Computed values

LiSbNF [R3m] by PBE+D3(BJ) -> lowest optical phonon at the zone centre (negative if imaginary) 45.48 cm⁻¹
N8Si5Zr [Pm] by DFT (PBE) -> mean electron mass 1.09 m_e
MgO4Zn3 [R3m] by DFT (PBE) -> mean electron mass 0.19 m_e
ZrVSi2 [Pmmm] by r2SCAN meta-GGA -> energy of formation -0.33 eV/atom
MnN2Pb2 [I4/mmm] by r2SCAN+rVV10 (remark: doubtful) -> spin polarisation near the Fermi level 48.16 %
Ba4ClFP2 [C2/m], -0.5% (010) biaxial strain by DFT (PBEsol) -> longest distance from Ba to its first shell of neighbours 3.261 Å, strain normal to the (010) plane 0.342 %
GaInO3 [R-3], uniaxially strained by +1.6% along [0001] by HSE06+D3(BJ) -> computed smallest direct gap 3.501 eV; vs experiment: unstrained GaInO3 (β-Ga2O3 type, C2/m): band gap = 3.3 eV (approximate)
α-Ag3O4V, -2.25% (001) biaxial strain by r2SCAN meta-GGA (remark: doubtful: two programs disagree under PBEsol) -> longest distance from Ag to its first shell of neighbours 2.435 Å
LiHgP [F-43m], +2% biaxial strain in the (111) plane by DFT (PBE) -> lattice constant a 6.220 Å, density 6.587 g/cm³, mean distance to the nearest neighbour 2.654 Å, shortest distance from Hg to its first shell of neighbours 2.661 Å, longest distance from Hg to its first shell of neighbours 2.704 Å, strain normal to the (111) plane -1.107 %
AlAsGaP [R3m] by HSE06@PBE -> computed smallest direct gap 2.007 eV
NiPt [R-3m], +2% (0001) biaxial strain by DFT-LDA -> density of states within about 0.2 eV of the Fermi level 1.683 states/eV per atom, mean Fermi velocity 2.966 10⁵ m/s, spin polarisation near the Fermi level -64.42 %, largest spin moment on one atom 0.768 μB; vs experiment: unstrained Ni0.5Pt0.5 (alloy, Fm-3m): ordered moment = 0.28 μB (for Ni, magnetic diffuse neutron scattering)
BeP2SSc2 [P-6m2], at 3 GPa by DFT (PBE) -> volume 20.4 Å³/atom
delta-NNb by DFT (PBEsol) -> bulk modulus 338 GPa; vs experiment: bulk modulus = 348 GPa
Cu3Fe3MoO8 [R-3m] by r2SCAN meta-GGA -> largest spin moment on one atom 3.600 μB
HfGeO4 [P-4m2] by r2SCAN meta-GGA -> energy of formation -2.61 eV/atom
GaAlN2 [P3m1] by MACE-MPA-0 (machine-learned potential) -> lowest optical phonon at the zone centre (negative if imaginary) 173.3 cm⁻¹